Calculated properties

## Cs₃RhF₆ in C2/m
r2SCAN results
computed smallest direct gap: 2.759 eV

## Cu₂HgZrS₂Te₂ in C2, -2.25% [001] uniaxial strain, lateral dimensions fixed
HSE06 results
computed smallest direct gap: 1.167 eV
E(ε) − E(0): 3.039 meV/atom
uniaxial stress σ (positive in tension): -1.542 GPa

## BaAgAlF₆ in P312, under 1.5 GPa pressure
HSE06 results
computed smallest direct gap: 5.107 eV

## CH3F2NOS in P-1
HSE06+D3 results
computed smallest direct gap: 7.052 eV

## Pb₆S₅Se in C2/m, +0.8% [100] uniaxial strain
HSE06 results
computed smallest direct gap: 0.882 eV
E(ε) − E(0): 0.319 meV/atom
uniaxial stress σ (positive in tension): 0.518 GPa

## Li₂NbVS₄ in P6̄m2
HSE06 results
computed smallest direct gap: 0.771 eV

## In2Ga5P6Sb in R3m, +2.25% biaxial strain in the (0001) plane
HSE06 results
computed smallest direct gap: 0.672 eV
E(ε) − E(0): 11.12 meV/atom
⟨σ∥⟩ (tension positive): 3.442 GPa

## C7H5Br2NO2 in P-1, at 2 GPa
r2SCAN+D3(BJ)-ATM results
computed smallest direct gap: 2.905 eV

## LiCdI₃ in C2/m, +1.6% [100] uniaxial strain, lateral dimensions fixed
PBEsol+D3 results
computed smallest direct gap: 2.611 eV

## vacancy-ordered double perovskite Cs2SnCl6 in Fm-3m
BLYP results
computed smallest direct gap: 2.418 eV
measured: optical gap = 4.89 eV (powder, diffuse reflectance)

## Rb₂K₂HgP₂ in R3̄m
HSE06 results
computed smallest direct gap: 1.689 eV

## orthorhombic magnesium silicon nitride in Pna2₁, under 6 GPa pressure
MN15 results
computed smallest direct gap: 8.041 eV
optical transition energy (median): 12.88 eV
measured: MgSiN2 (Pna21): smallest direct gap = 6.35 eV (film, optical transmittance)

## K₂SiAsP in Ima2
AM05 results
computed smallest direct gap: 1.623 eV

## C₄Te₆ in P2₁/c
HSE06+D3(BJ) results
computed smallest direct gap: 0.939 eV

## Cd₆S₅Te in R3, -0.5% [11̄00] uniaxial strain
r2SCANh results
computed smallest direct gap: 1.921 eV

## Pb₂Hg₃Te₅ in I4̄m2
optB88-vdW results
computed smallest direct gap: 0.568 eV

## C31H19N3 in Cc
CAM-B3LYP results
computed smallest direct gap: 5.979 eV

## BaZn₂O₃ in Immm
DD-RSH-CAM results
computed smallest direct gap: 4.849 eV

## ScIn3AlN5 in Imm2, +3% biaxial strain in the (001) plane, other dimensions held
HSE06 results
computed smallest direct gap: 1.410 eV
E(ε) − E(0): 25.64 meV/atom
⟨σ∥⟩ (tension positive): 9.075 GPa

## Hf₂SnSSe₅ in P3m1
evGW0@r2SCAN results
computed smallest direct gap: 1.911 eV

## Rb₅CuO₂Te in P4/mmm
r2SCAN+rVV10 results
computed smallest direct gap: 1.013 eV

## LaY₃Ge₂Mo₂O₁₆ in C2, under biaxial strain of +1.5% in the (010) plane
HSE06 results
computed smallest direct gap: 3.728 eV

## C₂As₂F₁₂N₂Te₄ in P2₁/c, under 2 GPa pressure
HSE06+D3(BJ) results
computed smallest direct gap: 2.074 eV

## CF-type monocalcium aluminate, under 12 GPa pressure
LC-ωPBE results
computed smallest direct gap: 12.69 eV